Benchmark for C3H8ON2 (P21212)

Volume
- calculated, r2SCAN+rVV10: 8.01 Å³/atom
- measured: 8.77 Å³/atom (150 K, diffraction)